Computed values

Crystal & Symmetry & Method & Calculated bandgap [eV] & observed \\
\hline
Hf2GeSiO8 & I-4 & HSE06 hybrid DFT & 6.44 & - \\
pavonite (Bi$_3$AgS$_5$) & - & HSE06 hybrid DFT & 1.07 & band gap = 0.6 eV (polycrystal, 295 K, diffuse reflectance absorption edge) \\
trigonal Hf$_2$MgCN$_2$ & P$\bar{3}$m1, No. 164 & HSE06 hybrid DFT & 0.05 & - \\
tetragonal GaInN$_2$ & I$\bar{4}$2d, No. 122 & HSE06 hybrid DFT & 1.50 & In0.5Ga0.5N (alloy, wurtzite, P63mc): band gap = 1.75 eV (film, 295 K, optical absorption) \\
hexagonal Ti$_2$SbP & P6$_3$/mmc, No. 194 & r2SCAN meta-GGA & 0.00 & - \\
beta-SrBr2 & Fm-3m & HSE06 hybrid DFT & 5.32 & - \\
orthorhombic ScCuBaSe$_3$ & Cmcm, No. 63 & HSEsol & 1.35 & - \\
rhombohedral SnGa$_2$Te$_3$ & R3m, No. 160 & HSE06 hybrid DFT & 0.64 & - \\
CsRb4AuAs2 & R-3m & HSE06 hybrid DFT & 1.48 & - \\
orthorhombic Ta$_2$ScB$_4$ & Immm, No. 71 & DFT (PBE) & 0.00 & - \\
tetragonal Cr$_3$Na$_2$Si$_2$O$_8$ & I4, No. 79 & r2SCAN+U & 1.57 & - \\
triclinic V$_3$Fe$_4$O$_{12}$ & P1, No. 1 & r2SCAN+U & 0.60 & - \\
cubic TlRb$_2$PBr$_6$ & Fm$\bar{3}$m, No. 225 & HSE06 hybrid DFT & 1.05 & - \\
rhombohedral FeMgS$_2$ & R$\bar{3}$m, No. 166 & r2SCAN meta-GGA & 0.68 & - \\
La2SnO2S3 & Cmc21 & GW (G₀W₀@r2SCAN) & 3.24 & - \\
monoclinic LiNa$_3$Ge$_2$O$_6$ & C2/m, No. 12 & an optimally tuned hybrid with spin-orbit coupling & 6.68 & - \\
Nb2Co2GaSb & I-42d & HSE06 hybrid DFT & 1.26 & - \\
orthorhombic AuAgCs$_2$S$_2$ & Pmma, No. 51 & HSE06 hybrid DFT & 2.81 & - \\
Bi$_3$IrS$_3$ & R3 & vdW-DF3-opt2 & 0.00 & - \\
hexagonal Ag$_6$Ba$_2$K & P6/mmm, No. 191 & r2SCAN meta-GGA & 0.00 & - \\
orthorhombic TiAg$_2$Se$_3$ & Cmc2$_1$, No. 36 & HSE06 hybrid DFT & 1.08 & - \\
SbSiTe3 & R-3 & HSE06 hybrid DFT & 0.93 & band gap = 0.6 eV (powder, optical absorption edge) \\
CsInO2 & P4/nmm & HSE06 hybrid DFT & 2.27 & - \\
monoclinic SiH$_4$O & Cc, No. 9 & HSE06 hybrid DFT & 6.75 & - \\